1. MgZr2TiBi2 [Immm]: PET-MAD-S 1.6 (machine-learned potential) heat of formation -0.24 eV atom⁻¹
2. ordered MoAs0.5P1.5 [Cm]: DFT-PBEsol heat of formation -0.51 eV atom⁻¹
3. β-gallia: DFT-PBE (remark: doubtful: it includes the strain energy of another functional's geometry) heat of formation -1.80 eV atom⁻¹; vs experiment: formation enthalpy -1089.1 kJ/mol (monoclinic, 298 K)
4. NiTe (nickel monotelluride) [R-3m]: PBE+D3(BJ) heat of formation -0.19 eV atom⁻¹; vs experiment: NiTe (NiAs type, P63/mmc): formation enthalpy -37.6 kJ/mol, or -0.195 eV/atom (298 K)
5. Sn3S2 [P2_1/m]: rev-vdW-DF2 heat of formation -0.31 eV atom⁻¹
6. Cs2TiF6 (caesium hexafluorotitanate) [P-3m1]: SevenNet-0 (machine-learned potential) heat of formation -3.27 eV atom⁻¹
7. rutile germanium oxide: PBE+D3(BJ) heat of formation -1.59 eV atom⁻¹; vs experiment: formation enthalpy -580.1 kJ/mol (298.15 K)
8. ordered Sn0.5Ge0.5Se0.25Te0.75 [Pm], 2D slab, thickness 1 layer: rev-vdW-DF2 heat of formation -0.14 eV atom⁻¹
9. ordered Cd0.25Hg0.75S [P-43m]: DFT-PBEsol heat of formation -0.40 eV atom⁻¹
10. Ni2AlAs [Pmn21]: DFT-PBE heat of formation -0.42 eV atom⁻¹
11. SnHfGe2 [R3m]: DFT-PBE heat of formation 0.25 eV atom⁻¹
12. CdGeI6 [P312], 2D slab, thickness 1 layer: PBE+D3(BJ) heat of formation -0.53 eV atom⁻¹
13. MoTe2 (molybdenum(IV) telluride) [P2_1/m], 2D slab, thickness 1 layer: PBE+D3(BJ) heat of formation -0.13 eV atom⁻¹
14. HfZrTi2O8 [P2]: AM05 heat of formation -3.31 eV atom⁻¹
15. ordered In0.5Ga0.5As0.75Sb0.25 [Pm]: DFT-PBEsol heat of formation -0.16 eV atom⁻¹
16. HfMoNi2Si8 [P2/m]: PET-OMat-S (machine-learned potential) heat of formation -0.25 eV atom⁻¹